DFT results

crystal, symmetry, case, functional, remark, result, experiment
Al1 Ni2 W1, "Fm-3m, No. 225", cell parameters taken from TiNi2Al, DFT (PBE), -, mean distance to the closest neighbouring atom 2.553 Å; average of the 8 shortest interatomic distances from the W site 2.553 Å, -
S1 Se1 Zr1, -, "two-dimensional (2D) nanosheet, cell parameters taken from SnSSe", HSE03, -, computed minimum direct band gap 1.444 eV, -
W4Se5Te3, Cm, -, SevenNet-0+D3(BJ) (machine-learned potential), -, volume 22.1 A^3/atom, -
Cr7 Si2 Tm3, "P6_3/mmc, No. 194", -, DFT (PBE), -, lattice parameter along the a axis 5.133 Å; length of lattice vector c 16.25 Å, -
Gd2 O7 Zr2, "Fd-3m, No. 227", -, PBE+U, -, maximum atom-resolved spin moment 6.840 Bohr magnetons, -
Nb, "Im-3m, No. 229", -, DFT (PBEsol), doubtful, mean distance to the closest neighbouring atom 2.829 Å; average of the 8 shortest interatomic distances from the Nb site 2.829 Å, -
GaSe, -, "sheet, +0.5% uniaxial strain along a shortest lattice vector", DFT (r2SCAN), -, orientationally averaged effective hole mass (harmonic average) 2.749 m_e; strain energy Es 0.145 meV/atom; uniaxial stress (tension positive) 0.380 N/m, -
Ge, "Ia-3, No. 206", P = 3 GPa, SevenNet-0 (machine-learned potential), -, frequency of the lowest Γ-point optical mode (negative values denote imaginary frequencies) 45.37 cm^-1, -
Co2 In1 Zr2, "P4/mbm, No. 127", under uniaxial strain of +1.5% in the [100] direction, SevenNet-l3i5 (machine-learned potential), -, volume 17.4 A^3/atom, -
Mo2 Si6 W1, "C222, No. 21", (010) plane strained biaxially by +3%, rSCAN, -, strain energy Es 36.74 meV/atom; mean in-plane stress (negative in compression) 14.03 GPa, -
Co1 Ni1 Ru2, "P3m1, No. 156", -, PET-OMat-S (machine-learned potential), without LO-TO splitting, top zone-centre optical mode 270 cm^-1, -
Ba2 Cu3 La1 O7, "Pmmm, No. 47", -, DFT (PBEsol), -, volume 13.6 A^3/atom, -
ordered In0.5Ga0.25Al0.25N, "P3m1, No. 156", under uniaxial strain of -2.4% in the [0001] direction, PET-MAD-S 1.6+D3(BJ) (machine-learned potential), -, strain energy Es 6.327 meV/atom; axial stress under uniaxial loading (tensile positive) -6.388 GPa, -
Cu11Ni, P-6m2, -, DFT (r2SCAN), doubtful: it includes the strain energy of another functional's geometry, ΔHf 0.04 eV atom⁻¹, -
N2 Nb1 V1, "P-6, No. 174", -, DFT (PBEsol), -, bulk modulus B0 340 GPa, -
A15 Nb3Si, Pm-3n, -, SevenNet-l3i5 (machine-learned potential), -, bulk modulus B0 190 GPa, -
FeCoPtNi, Pmmm, +2% biaxial strain in the (001) plane, DFT (PBE), -, magnetization M 1.41 μB/atom, "unstrained Fe0.25Co0.25Ni0.25Pt0.25 (alloy, Fm-3m): saturation moment per atom = 1.456 μB (50 K, isothermal magnetization curve)"
ordered Sn0.25Si0.75, "P-4m2, No. 115", cell parameters taken from GeSi3, DFT (PBEsol), -, bulk modulus B0 123 GPa, -
Fe4N, P-43m, -, MACE-MPA-0 (machine-learned potential), -, ΔHf 0.17 eV atom⁻¹, "formation enthalpy = -11.1 kJ/mol (cubic, 298 K)"
ordered Mg0.8Zn0.2O, "C2/m, No. 12", -, DFT (PBE), -, bulk modulus B0 154 GPa, -
Ba3 O9 Sn2 Zr1, "P-3m1, No. 164", -, DFT (PBE), -, electron band mass 0.32 m_e, -
C2 Ge1 Pb1, "P-4m2, No. 115", under uniaxial strain of -2% in the [110] direction, DFT (PBE), -, strain energy Es 2.887 meV/atom; axial stress under uniaxial loading (tensile positive) -2.912 GPa, -
ordered Ba0.5Ca0.5Si2, "P-3m1, No. 164", -, r2SCAN+rVV10, -, "near-Fermi-level density of states (DOS, window half-width ≈ 0.2 eV) 0.224 states/eV per atom", -
Ti2SiGe, Pmmm, -, PBE+SOC, -, "near-Fermi-level density of states (DOS, window half-width ≈ 0.2 eV) 0.603 states/eV per atom; ⟨vF⟩ 3.688 10⁵ m/s", -
C1 Pb1 Sn1 Ti1, "P3m1, No. 156", -, DFT (PBE), -, density 7.458 g/cm3; mean distance to the closest neighbouring atom 2.286 Å; lattice parameter along the a axis 3.503 Å; length of lattice vector c 8.084 Å; average first-shell bond length around the Ti site 1.962 Å, -
K2CoPdF6, P4/mmm, -, WC, -, maximum atom-resolved spin moment 2.615 Bohr magnetons, -
Cr1 O3 Ru1, "R3c, No. 161", -, PET-OMat-S (machine-learned potential), not the ground state, Voigt–Reuss–Hill shear modulus 64.12 GPa; Young's modulus (Voigt–Reuss–Hill average) 173.9 GPa; ν (Hill average) 0.356; polycrystalline longitudinal sound velocity 6.759 km/s; polycrystalline transverse sound velocity 3.193 km/s; Debye temperature from elastic constants 486.7 K, -
Ag1 Cr1 S2, "R3m, No. 160", -, DFT-LDA, -, computed band-gap energy 0.20 eV, -
Cd2 Cu1 O3, "Immm, No. 71", -, DFT (PBEsol), -, longest Cu bond length in the first coordination shell 1.938 Å, -
ordered Na0.5Li0.5FeAs, "P4mm, No. 99", -, DFT (PBEsol), -, lattice parameter along the a axis 3.798 Å; length of lattice vector c 6.685 Å; density 5.020 g/cm3; mean distance to the closest neighbouring atom 2.482 Å, -
I3 Pb1 Tl1, "Cmcm, No. 63", [001]–[100] shear strain: +3%, DFT-LDA, -, electron band mass 0.35 m_e, -
S2 Te2 V1 W1, "P-6m2, No. 187", -, PBE+D3(BJ), -, volume 20.1 A^3/atom, -